First-principles data

RbPSe6 in Pca21 / HSEsol / calculated Eg (direct): 2.79 eV
cubic Y2O3 in Ia-3 / HSE06 / calculated Eg (direct): 5.72 eV; vs experiment: band gap = 5.6 eV (approximate)
β-AgI in P63mc / r²SCAN0 / calculated Eg (direct): 3.49 eV; vs experiment: band gap = 2.8 eV
LiYbW2O8 in P2/c / HSEsol / calculated Eg (direct): 4.59 eV
corundum-type Mg4Ta2O9 / rev-vdW-DF2 / calculated Eg (direct): 4.25 eV
double perovskite Sr2CaWO6 in P21/c / HSE06 / calculated Eg (direct): 4.74 eV; vs experiment: band gap = 3.51 eV (double perovskite, powder, optical gap quoted from earlier work)
Cs2CuNbSe4 in Fddd, on the r2SCAN+rVV10 structure / G0W0@r²SCAN / calculated Eg (direct): 3.17 eV
tetragonal TlInTe2 in I4/mcm, on the r2SCAN+rVV10 structure / DD-RSH-CAM with spin-orbit coupling / calculated Eg (direct): 0.86 eV